Calculations on V_O^× (site 3 of 4) in ordered YTa0.5Nb0.5O4 (C2, monoclinic) (24-atom cell) with DFT (PBE) yield a maximum change in position of a host atom of 0.256 angstrom.

With DFT (PBEsol), we obtain for the ordered Ta0.2Nb0.8N(001) surface (I4/m, tetragonal) (4.3 Å film) an average nearest-neighbor distance ⟨dNN⟩ of 2.147 angstrom, a slab thickness d between the centres of the outermost atoms of 2.493 angstrom and a minimum nearest-neighbour distance of 2.015 angstrom.

With HSE06@PBE, we obtain for a (110)-oriented slab of InSb (about 9 Å thick) a calculated lowest direct bandgap of 1.325 eV.

With DFT (PBE), we obtain for Br_Se in ordered W0.25Mo0.75S1.5Se0.5 (Pmm2, orthorhombic) (1 in 4) (remark: doubtful) a total spin magnetic moment of the cell of 0.000 μB and a maximum spin magnetic moment on a single atom of 0.000 μB.

With DFT-LDA, we obtain for Vac_V^× in MoVS2Se2 (P-6m2, hexagonal) (24-atom cell) a density of states N(E) averaged over approximately EF ± 0.4 eV of 0.456 states/eV per atom, a total spin magnetic moment of the cell of 0.000 μB and a maximum spin magnetic moment on a single atom of 0.000 μB.

Calculations on V_Ni^× (next to 3 Ni and 3 Se) in CuNiSe2 (P3m1, trigonal) (36-atom cell) with DFT-LDA yield a density of states N(E) averaged over approximately EF ± 0.4 eV of 0.575 states/eV per atom.

Calculations on ScGaN2 (Pmn21) with DFT (PBEsol) yield a length of lattice vector a of 3.336 angstrom, a length of lattice vector b of 5.902 angstrom, a unit-cell edge length c of 5.125 angstrom, a ρ_calc of 4.696 g cm⁻³, an average nearest-neighbor distance ⟨dNN⟩ of 1.981 angstrom and a minimum nearest-neighbour distance of 1.951 angstrom.

Calculations on Ti2CoCu (P2_1/m, monoclinic) with EAM (force field) yield a cell volume per atom of 14.5 Å³/atom.

With DFT (PBEsol), we obtain for Hf_Sc in C14 ScOs2 (1 in 12) a ΔE_sub of -0.03 eV.

With DFT (PBE), we obtain for the ilmenite-type KSbO3(11-20) surface (11.0 Å film) an EA of 4.01 eV.

With HSE06 hybrid DFT, we obtain for TiPtSe2Te2 (P-3m1, trigonal) a maximum spin magnetic moment on a single atom of 0.194 μB.

Calculations on ordered Ge0.5Si0.5O2 (C2, monoclinic) with SevenNet-0+D3(BJ) (machine-learned potential) yield a cell volume per atom of 15.2 Å³/atom.

Calculations on WMoIrCo2Cu3 (Pm, monoclinic) with vdW-DF-cx (remark: doubtful: it includes the strain energy of another functional's geometry) yield a formation energy referenced to the Amm2 phases of WMoIrCo5 and WMoIrCu5 of 42.22 meV atom⁻¹.

With SevenNet-0 (machine-learned potential), we obtain for the ordered YSc0.5Al0.5N2(11-20) surface (R-3m, rhombohedral) (8.2 Å film) a surface energy per unit area of 1.79 J m⁻².

Calculations on the Ga3AsSb2(100) surface (Imm2, orthorhombic) (4.3 Å film) with DFT-LDA yield a calculated lowest direct bandgap of 1.391 eV.

With DFT-LDA, we obtain for a neutral B vacancy in BNbO4 (I41/amd) (36-atom cell, from the pure elements) (remark: doubtful: it includes the strain energy of another functional's geometry) an E_f of 11.47 eV.

With PBEsol+D3(BJ), we obtain for a free-standing 2D crystal of ordered InSe0.5S0.5 (remark: doubtful) an E_vac − E_VBM of 6.13 eV.

With HSE03, we obtain for a sheet of Al4InGaSe6 (remark: doubtful: it includes the strain energy of another functional's geometry) a mixing energy relative to isostructural In5GaSe6 and Al5GaSe6 sheets of -5.427 meV atom⁻¹.

With HSE06@PBE, we obtain for Sr substituting for Ba in BaZnOS (Cmcm) (1 in 8) a calculated largest Eg near the Fermi energy of 3.541 eV and a calculated energy of the lowest unoccupied state relative to the highest occupied state of 3.541 eV. Experiment gives undoped BaZnOS (Cmcm) a band gap of 3.9 eV (powder, diffuse reflectance).

With vdW-DF, we obtain for FeCoNi (P2/m, monoclinic) (remark: doubtful: it includes the strain energy of another functional's geometry) a formation energy of -0.02 eV/atom.

Calculations on the ordered GaP0.4As0.6(100) surface (Imm2, orthorhombic) (3.9 Å film) with DFT (PBEsol) yield an E_vac − E_VBM of 5.35 eV.

With DFT (PBEsol), we obtain for the (110) surface of TaNbP2 (Pmm2) (5.9 Å film) an average nearest-neighbor distance ⟨dNN⟩ of 2.453 angstrom, a slab thickness d between the centres of the outermost atoms of 4.873 angstrom and a minimum nearest-neighbour distance of 2.353 angstrom.

Calculations on V_Te^× (next to 1 Cd, 2 Mg and 1 Zn) in ordered Mg0.4Cd0.4Zn0.2Te (Cm, monoclinic) (30-atom cell, from the pure elements) with DFT (PBEsol) yield an E_f of 2.85 eV.

With PET-OMat-S (machine-learned potential), we obtain for Ta_Mo (next to 2 S, 1 Se and 3 Te) in a sheet of ordered MoSe0.25S0.75Te (1 in 16) a ΔE_sub of -0.51 eV.